First-principles data

Crystal  Space group  Case  Method  Remark  Result  measured
Li2TaNbO6  C2/m, #12  -  SevenNet-0 (machine-learned potential)  -  volume 12.5 Å³ per atom  -
Li2Mo6P3Cl3  Pm, #6  two-dimensional structure, 1 layer  PBE+D3(BJ)  doubtful  electron affinity 3.85 eV  -
calcium magnesium disilicate (CaMgSi2O6)  R-3, #148  -  MACE-MPA-0 (machine-learned potential)  -  volume 11.5 Å³ per atom  CaMgSi2O6 (C2/c): volume 10.93 Å³/atom (10 K, diffraction)
corundum-type diindium trioxide  -  (0001) slab, 9.7 Å film  DFT (PBEsol)  -  theoretical band gap 1.41 eV  bulk In2O3 (corundum (α), R-3c): optical gap 3.7 eV
B2Te5  I4/m, #87  -  DFT (PBEsol)  -  theoretical widest gap near the Fermi level 0.600 eV; theoretical gap between filled and empty levels 0.600 eV  -
RuIrZnSn  P4mm, #99  -  DFT (PBE)  -  theoretical band gap 0.00 eV  -
2H-AuAlO2  -  -  DFT (PBE)  -  theoretical band gap 0.63 eV  -
Ti3MoCo2  Fmm2, #42  -  DFT-LDA  -  density of states within about 0.2 eV of the Fermi level 1.291 states/eV per atom  -